Calculated properties

NbCl4 (C2/m); HSE06@PBE; theoretical smallest direct gap: 1.948 eV
YGa$_{2}$AlN$_{4}$ (Pm, no. 6); PBEsol; theoretical smallest direct gap: 1.814 eV
Sr$_{2}$SnTiO$_{6}$ (P4/mmm, no. 123), at 3 GPa; LDA; theoretical smallest direct gap: 3.087 eV
SiO2 (P6222), at 6 GPa; PBE+D3; theoretical smallest direct gap: 5.892 eV; vs measured: SiO2 (P42/mnm) at ambient pressure: optical gap 8.75 eV (single crystal, 290 K, optical absorption threshold)